compound	symmetry	case	experimental value	method	remark	result
Hf₂SnGeO₈	I4̄m2	+2.25% shear strain between [110] and [001]	-	PBEsol	doubtful	hole mass (harmonic mean over directions) 1.611 m_e
C₂H₁₂B₂N₂	P2₁/c	-	-	optB88-vdW	-	hole mass (harmonic mean over directions) 2.049 m_e
CO2	P42/mnm	at 0.5 GPa	-	MGGAC	doubtful	hole mass (harmonic mean over directions) 3.191 m_e
Rb2Al2BiAsH2	Pm	-2.4% uniaxial strain along [010]	-	PBEsol	doubtful	hole mass (harmonic mean over directions) 0.213 m_e
Ag₂Al₂SeS₃	C2/m	-	-	PBEsol	-	hole mass (harmonic mean over directions) 0.996 m_e
Ga₇AlS₈	P3m1	-	-	LDA	-	hole mass (harmonic mean over directions) 0.587 m_e
BaSrZrS4	P21/m	-	-	r2SCAN	-	hole mass (harmonic mean over directions) 1.418 m_e
Cs₃SO₄H	P4̄3m	+2% uniaxial strain along [111], other dimensions held	-	r2SCAN	-	hole mass (harmonic mean over directions) 0.595 m_e; energy relative to the unstrained cell 0.630 meV/atom; uniaxial stress, positive in tension 0.661 GPa
Ti₃SnO₈	P2	+1.5% uniaxial strain along [100]	-	r2SCAN	-	hole mass (harmonic mean over directions) 2.334 m_e; energy relative to the unstrained cell 1.407 meV/atom; uniaxial stress, positive in tension 2.978 GPa
K₆Fe₂O₅	Cm	-	-	PBEsol	doubtful	hole mass (harmonic mean over directions) 6.952 m_e
ZrMo₂O₈	C2/m	+1.6% uniaxial strain along [001], other dimensions held	-	TASK	-	hole mass (harmonic mean over directions) 2.506 m_e
In₂GaAl₂N₅	I4̄m2	-	-	r2SCAN+rVV10	-	hole mass (harmonic mean over directions) 0.438 m_e
MgCd₃Te₄	P4̄m2	on the lattice of MgZn3Te4	-	r2SCAN	-	hole mass (harmonic mean over directions) 0.293 m_e
YLuSi₂O₇	C2	-	-	PBEsol	-	hole mass (harmonic mean over directions) 2.628 m_e
N	P6₃/mmc	-	-	LDA	-	hole mass (harmonic mean over directions) 2.523 m_e
orthorhombic CsPbBr₃	-	-1.5% biaxial strain in the (010) plane, other dimensions held	unstrained CsPbBr3 (Pnma): hole mass 0.24 m_e (single crystal, angle-resolved photoelectron spectroscopy)	r2SCAN+rVV10	-	hole mass (harmonic mean over directions) 1.429 m_e
AgMn₂SbTe₄	I4̄2m	-	-	HSE06	not the ground state	hole mass (harmonic mean over directions) 0.728 m_e; largest spin moment on one atom 4.653 μB
SrTa₂O₆	P3̄1m	+1.2% biaxial strain in the (10-10) plane	-	r2SCAN	doubtful	hole mass (harmonic mean over directions) 4.481 m_e
Pb2MgZn3S6	Pm	on the lattice of Cd2MgZn3S6	-	vdW-DF-C09	-	hole mass (harmonic mean over directions) 0.555 m_e
Sr₂LaTaO₆	C2/m	-	-	PBEsol	-	hole mass (harmonic mean over directions) 3.316 m_e
RbLaSe2	R-3m	-	-	MS2	-	hole mass (harmonic mean over directions) 0.663 m_e
C₁₀H₁₁NTe	P1̄	at 1 GPa	-	r2SCAN+D3(BJ)	-	hole mass (harmonic mean over directions) 2.418 m_e
GaAlSe3	Cmc21	-	-	r2SCAN+D4	-	hole mass (harmonic mean over directions) 0.617 m_e
CCl₃F₃Ge	C2/m	-	-	r2SCAN+D3(BJ)	doubtful	hole mass (harmonic mean over directions) 4.575 m_e